Calculated properties

Q: What does r2SCAN give for the (100) surface of ZrSiSe (P4/nmm) (5.4 Å film)?
A: The calculated electronic band gap is 0.00 eV.

Q: What does AM05 give for a thin film exposing the (11-20) face of TaC (thickness ~8 Å, Nb replacing the outermost Ta atoms)?
A: The calculated electronic band gap is 0.00 eV.

When As2O3 (phase not stated) is measured, the band gap is 4.0 eV (approximate value).
Task: estimate the r²SCAN+rVV10 result for As2O3 (Fdd2).
Answer: calculated electronic band gap 3.78 eV

Q: What does PBE give for perovskite CaHfS3?
A: The calculated electronic band gap is 0.51 eV.

Q: What does B3LYP give for ordered LiTa0.5Nb0.5O3 (R3, no. 146)?
A: The calculated electronic band gap is 5.34 eV.

Task: estimate the HSE06 result for a sheet of InAlSeTe.
Answer: calculated electronic band gap 1.36 eV

Task: estimate the TPSS result for SnGeSi4O12 (C2, no. 5).
Answer: calculated electronic band gap 3.88 eV

Q: What does PBEsol give for ordered Hf0.5Zr0.5SiO4 (I-4m2, no. 119)?
A: The calculated electronic band gap is 4.61 eV.

Experimentally, bulk TiO2 (anatase, I41/amd) has a band gap of 3.2 eV (bulk).
Q: What does PBEsol+U give for the (110) surface of anatase TiO2 (I41/amd) (5.3 Å film)?
A: The calculated electronic band gap is 3.04 eV.

Q: What does PBE give for the (100) surface of Re2RuPtSi2 (Pmn21) (7.9 Å film)?
A: The calculated electronic band gap is 0.00 eV.

Task: estimate the HSE06@PBE result for a free-standing 2D crystal of ordered CdI1.5Cl0.5 (R-3m, no. 166) (number of layers: 1).
Answer: calculated electronic band gap 3.13 eV

Task: estimate the WC result for the ordered Mg0.5Zn0.5S0.5Se0.5 (11-20) surface (R3m, no. 160) (t_film = 8.1 Å).
Answer: calculated electronic band gap 2.48 eV

Experimentally, bulk Te (hexagonal, P3121) has a band gap of 0.33 eV.
Q: What does HSE06+D3(BJ) give for the (10-11) surface of trigonal Te (P3121) (16.0 Å film)?
A: The calculated electronic band gap is 0.00 eV.

In experiments on bulk Sb2SeTe2 (alloy, R-3m), the band gap is 0.38 eV (4.2 K, infrared transmission).
Q: What does PBE+D3 give for a sheet of Sb2SeTe2 (R3m) (3 layers)?
A: The calculated electronic band gap is 0.17 eV.

Q: What does RPBE give for the GaNbO4 (100) surface (C2/m, no. 12) (t_film = 11.9 Å)?
A: The calculated electronic band gap is 3.30 eV.

Task: estimate the PBEsol result for Sc2AlInN4 (Cm).
Answer: calculated electronic band gap 1.23 eV